Crystal & Symmetry & Case & expt. & Method & Remark & Result \\
\hline
trigonal Si3C & P3m1, no. 156 & - & - & DFT (PBEsol) & - & density of states within about 0.2 eV of the Fermi level 0.253 states/eV per atom; mean Fermi velocity 5.667 10⁵ m/s \\
InBP2 & P-4m2 & Zn substituting for In, 1 in 8 & - & DFT (PBE) & - & substitution energy -0.7 eV \\
LuF3 & P-3m1 & (11-20) surface, 7.7 Å film & - & DFT (PBE) & - & electron affinity 2.0 eV \\
8H-silicon carbide & - & - & band gap 2.86 eV (8H, indirect, exciton gap) & rSCAN & - & calculated widest gap near the Fermi level 2.151 eV; calculated gap between filled and empty levels 2.151 eV \\
monoclinic NbWS2Se2 & Cm, no. 8 & sheet, N = 2 layers & - & PBE+D3(BJ) & - & density of states within about 0.2 eV of the Fermi level 0.614 states/eV per atom \\
Ge2SSe & - & sheet & - & hybrid DFT (HSE06) & - & calculated widest gap near the Fermi level 1.861 eV; calculated gap between filled and empty levels 1.861 eV \\
TiS & P-6m2 & - & TiS (R-3m): volume 14.86 Å³/atom (diffraction) & DFT (PBE) & - & volume 15 Å³/atom \\
trigonal WMoS2Te2 & P3m1, no. 156 & neutral W vacancy, 24-atom supercell & - & r2SCAN+rVV10 & - & calculated gap between filled and empty levels 0.000 eV \\
monoclinic Sn2Ge4Se3Te3 & Cm, no. 8 & (010) face, 6.3 Å thick film & - & DFT (PBE) & - & ionization potential 4.6 eV \\
tetragonal Ta4RuNi & I422, no. 97 & (100) face, 9.4 Å thick film & - & DFT (PBE) & - & surface energy 2.7 J/m2 \\
orthorhombic BaSrF2Cl2 & Imma, no. 74 & (110) face, 8.6 Å thick film & - & HSE06@PBE & - & ionization potential 7.5 eV \\
rhombohedral Hf3ZrW2N6 & R3, no. 146 & - & - & SevenNet-0 (machine-learned potential) & - & formation energy -1.0 eV/atom \\
InGaTe2 & R-3m & - & - & DFT (PBE) & - & lattice constant a 4.311 Å; lattice constant c 21.26 Å; density 6.404 g/cm³; mean distance to the nearest neighbour 3.036 Å; shortest distance between two atoms 3.017 Å \\
trigonal Li2MgAg3 & P-3m1, no. 164 & - & - & DFT (PBE) & - & density 5.904 g/cm³; mean distance to the nearest neighbour 2.769 Å; lattice constant a 4.578 Å; lattice constant c 5.606 Å; mean distance from Mg to its 8 nearest neighbours 2.828 Å; mean distance from Li to its 8 nearest neighbours 2.793 Å \\
orthorhombic carbon & Fmmm, no. 69 & neutral interstitial O, 48-atom cell, chemical potentials of the pure elements & - & rVV10 & - & formation energy 1.6 eV \\
orthorhombic lithium hydrogen sulfide & Pmc21, no. 26 & - & a = 6.149, b = 3.938, c = 7.834 Å (diffraction, on the paper's own axes) & DFT (r2SCAN) & - & lattice constant a 6.087 Å; lattice constant b 3.919 Å; lattice constant c 7.839 Å \\
rhombohedral gallium(II) sulfide & R-3m, no. 166 & sheet, layer number N = 1 & - & PBE+D3(BJ) & - & cleavage energy 0.3 J/m2 \\
monoclinic GeSi9C2 & Pm, no. 6 & neutral interstitial Cu, 24-atom cell, chemical potentials of the pure elements & - & DFT (PBEsol) & - & formation energy 1.5 eV \\
Ga2AlN3 & P63mc & - & Ga2AlN3 (alloy, P63mc): band gap 4.09 eV (film, photoluminescence peak) & HSE06+D3(BJ) & - & calculated widest gap near the Fermi level 3.602 eV; calculated gap between filled and empty levels 3.602 eV \\
tetragonal La2Ni2In & P4/mbm, no. 127 & (100) face, 7.5 Å thick film & - & DFT (r2SCAN) & - & surface energy 1.1 J/m2 \\
TiSn2S3Se3 & R3 & sheet, 1 layer & - & PBE+D3(BJ) & - & cleavage energy 0.4 J/m2 \\
monoclinic SnSi5C6 & C2, no. 5 & neutral interstitial C, 36-atom cell, chemical potentials of the pure elements & - & r2SCAN+rVV10 & doubtful: it includes the strain energy of another functional's geometry & formation energy 5.7 eV \\
orthorhombic IrSbS & Pmn21, no. 31 & (110) face, 12.1 Å thick film & - & DFT (LDA) & - & mean distance to the nearest neighbour 2.397 Å; distance between the film's outermost nuclei 10.39 Å; shortest distance between two atoms 2.254 Å \\
orthorhombic TaNb3N4 & Imm2, no. 44 & - & - & SevenNet-0 (machine-learned potential) & - & volume 11 Å³/atom \\
Sb4SSe2Te3 & - & neutral Te on the Se site (6-fold site) in a sheet, 20-atom supercell & - & HSE06@PBE & doubtful & ionization potential 4.9 eV \\
monoclinic SnGeBi4Te8 & C2/m, no. 12 & sheet, layer number N = 1 & - & r2SCAN+rVV10 & - & electron affinity 4.3 eV \\
zinc-blende gallium(III) phosphide & F-43m, no. 216 & - & band gap 2.26 eV (zinc blende, indirect) & GLLB-SC & - & calculated band gap 2.5 eV \\
AlN & F-43m & (110) surface, 15.5 Å film & AlN (P63mc): ionisation energy 9.5 eV (air-exposed epitaxial film, unchanged after sputter and anneal, synchrotron ARUPS) & PBE+D3 & - & ionization potential 5.6 eV \\
B33 ZrNi & - & Mn-on-Ni substitution, Mn doping level: 12.5% & - & DFT (PBEsol) & - & lattice constant a 3.246 Å; lattice constant b 9.802 Å; lattice constant c 4.048 Å; mean distance from the doped site to its 9 nearest neighbours 2.652 Å; change in volume per atom -0.375 % \\
monoclinic HfTa2Mo2C5 & C2/m, no. 12 & - & - & r2SCAN+D3(BJ) & doubtful & density of states within about 0.2 eV of the Fermi level 0.262 states/eV per atom \\
wurtzite indium(III) arsenide & - & - & InAs (F-43m): formation enthalpy -58.6 kJ/mol (298 K) & vdW-DF-cx & doubtful: it includes the strain energy of another functional's geometry & formation energy -0.1 eV/atom \\
SiGeO4 & Pnc2 & - & - & DFT (PBEsol) & - & calculated band gap 3.3 eV \\